DFT results

Within r²SCAN, the Sc₂SeS (011̄2) surface [R3m, No. 160] is found to have a surface energy per unit area of 0.93 J m-2.
the nickel telluride NiTe₂ [R3̄m, No. 166] was studied in r2SCAN+rVV10 (remark: the crystal is unstable), where its energy released in the reaction with solid sulfur equals 0.38 eV per S atom.
Within r²SCAN, Rb₂GeF₆ [Immm, No. 71] is found to have a cell volume per atom of 18.2 Å3/atom. Measurements on Rb2GeF6 (P63mc) find a volume of 16.35 Å³/atom (diffraction).
Within r²SCAN, the silver gallium aluminum oxide Ag₂GaAlO₄ [C2/c, No. 15] is found to have a cell volume per atom of 11.5 Å3/atom.
the Y-Rh-Au-Hg compound Y₂Rh₃AuHg₂ [Pmmm, No. 47] was studied in r2SCAN+rVV10, where its G equals 50 GPa and its Young's modulus E equals 133 GPa.
Within HSE06+D3, NbVS4 [Pmma] is found to have a cell volume per atom of 17.5 Å3/atom.
Within r2SCAN+U, the silver iron fluoride AgFe₄F₁₄ [P1̄, No. 2] is found to have a cell volume per atom of 13.5 Å3/atom.
Within AFQMC on cohesion (against r2SCAN+rVV10), In2AlAsSe3 [Cm] is found to have a ΔE_coh (AFQMC − DFT) of -0.08 eV atom⁻¹.
Au2ScCrS4 [C2/c] was studied in r²SCAN, where its maximum magnetic moment on an individual atom equals 2.76 μ_B, its magnetisation μ0M equals 0.00 T and its magnetic energy difference ΔE = E_other − EFM (lowest-energy other order) equals -4 meV per magnetic atom.
Within r2SCAN+rVV10, Sr2PtGe [Amm2] is found to have a calculated density of 6.55 g/cm^3, a ΔE vs. competing phases of 36 meV atom⁻¹, a cohesive energy per atom of 4.31 eV atom⁻¹ and a total density of states (TDOS) at EF of 0.52 per eV per atom.
Within r2SCANh, LiAlH4 [Cmmm] (remark: the crystal is unstable) is found to have a reaction energy for H₂ evolution of 0.20 eV per molecule.
the molybdenum aluminum boride Mo₃Al₄B₂ [C2/m, No. 12] was studied in r²SCAN (remark: the magnetic order is undecided), where its maximum magnetic moment on an individual atom equals 0.21 μ_B, its magnetisation μ0M equals 0.03 T, its magnitude of the spin polarization at the Fermi level equals 1 % and its magnetic energy difference ΔE = E_other − EFM (lowest-energy other order) equals 0.0 meV per magnetic atom.
the lanthanum magnesium nickel oxide La₂MgNiO₅ [Pnma, No. 62] was studied in r2SCAN+U, where its enthalpy of formation equals -2.98 eV atom⁻¹.
Within r²SCAN, the niobium rhenium zinc silicide Nb₄ReZnSi₉ [C2, No. 5] is found to have a B0 of 189 GPa.
the barium antimonide Ba₂Sb [I4/mmm, No. 139] was studied in r2SCAN+rVV10, where its cell volume per atom equals 46.7 Å3/atom.
Sc3TiMnP5 [P-3m1] was studied in r2SCAN+rVV10, where its enthalpy of formation equals -1.37 eV atom⁻¹.